First-principles data

Within DFT-r2SCAN, RbCr₂OSe₂ (P4/mmm) is found to have an enthalpy of formation of -1.39 eV atom⁻¹.

RhPdBi₄ (Cm) was studied in DFT-r2SCAN, where its enthalpy of formation equals -0.17 eV atom⁻¹.

Within DFT-r2SCAN, CoAsTe (Pbca) is found to have an enthalpy of formation of -0.22 eV atom⁻¹.

Within r2SCAN+U, CoFe₄GaO₈ (R3m) is found to have an enthalpy of formation of -1.68 eV atom⁻¹.

NiAs-type chromium monoselenide was studied in r2SCAN+rVV10, where its enthalpy of formation equals -0.68 eV atom⁻¹.

CsLiWO4 (F-43m) was studied in DFT-PBE, where its enthalpy of formation equals -2.29 eV atom⁻¹.

potassium dicyanamide (KC₂N₃) (C2) was studied in DFT-r2SCAN, where its enthalpy of formation equals -0.12 eV atom⁻¹.

Ba2YbRuO6 (Fm-3m) was studied in DFT-r2SCAN, where its enthalpy of formation equals -2.66 eV atom⁻¹.

Within r2SCAN+rVV10, RbTlAg₂I₆ (P1) is found to have an enthalpy of formation of -0.56 eV atom⁻¹.

Within DFT-PBE, LiNiRhF₆ (P4₂nm) is found to have an enthalpy of formation of -1.93 eV atom⁻¹.

Hf₃O₄NCl (P3̄m1) was studied in DFT-PBE, where its enthalpy of formation equals -2.84 eV atom⁻¹.

LuHf₂Pt₃Sn₃ (I4̄m2) was studied in DFT-PBE, where its enthalpy of formation equals -0.97 eV atom⁻¹.

pre-perovskite lead titanium oxide (I4/m) was studied in DFT-PBE, where its enthalpy of formation equals -2.31 eV atom⁻¹. Measurements on PbTiO3 (P4mm) find a formation enthalpy of -2.468 eV/atom (single crystal, 298 K, Knudsen effusion mass spectrometry with DSC heat capacities).

LuOs2 (P63/mmc) (no spin) was studied in DFT-r2SCAN, where its enthalpy of formation equals -0.41 eV atom⁻¹.

CoMoCl₆ (P1) was studied in r2SCAN+U+rVV10, where its enthalpy of formation equals -1.06 eV atom⁻¹.

Rb₅Pb₆O₉ (C2/m) was studied in DFT-r2SCAN, where its enthalpy of formation equals -1.27 eV atom⁻¹.

Fe₃Si₂O₈ (C2/m) was studied in r2SCAN+U, where its enthalpy of formation equals -2.22 eV atom⁻¹.

Within DFT-r2SCAN, Mg₃Pt₅O₁₂ (Cmmm) is found to have an enthalpy of formation of -1.33 eV atom⁻¹.

Within r2SCAN+rVV10, ThSbSe (P4/nmm) is found to have an enthalpy of formation of -1.47 eV atom⁻¹.

NiCoMn₂O₆ (R3) was studied in r2SCAN+U, where its enthalpy of formation equals -1.67 eV atom⁻¹.

Within DFT-PBE, cupric chromate (CuCrO₄) (Cmcm) is found to have an enthalpy of formation of -1.32 eV atom⁻¹.

NaSrAu₂ (Cmcm) (without spin polarization) was studied in DFT-PBE, where its enthalpy of formation equals -0.52 eV atom⁻¹.

LuZrHgGa₂ (P4/mbm) (without spin polarization) was studied in DFT-r2SCAN, where its enthalpy of formation equals -0.54 eV atom⁻¹.

Within DFT-PBE, NaYAu₂ (Cmcm) is found to have an enthalpy of formation of -0.60 eV atom⁻¹.

Within DFT-r2SCAN, Mn₂TlSbTe (P3m1) is found to have an enthalpy of formation of -0.32 eV atom⁻¹.

CsNbBr₃ (P6₃/mmc) was studied in DFT-r2SCAN, where its enthalpy of formation equals -1.40 eV atom⁻¹.

Within r2SCAN+rVV10, niobium dioxychloride (NbO₂Cl) (Pnma) is found to have an enthalpy of formation of -2.52 eV atom⁻¹.

RbTaSe₃ (R3m) was studied in r2SCAN+rVV10, where its enthalpy of formation equals -1.08 eV atom⁻¹.

La₂SbO₂ (Ibam) was studied in DFT-PBE, where its enthalpy of formation equals -2.70 eV atom⁻¹.

Within DFT-r2SCAN, MgBe₂As₂ (P3̄m1) is found to have an enthalpy of formation of -0.44 eV atom⁻¹.

IrSeBr (C2/m) was studied in r2SCAN+rVV10, where its enthalpy of formation equals -0.34 eV atom⁻¹.

TlCu2InTe4 (I-4) was studied in DFT-r2SCAN, where its enthalpy of formation equals -0.27 eV atom⁻¹.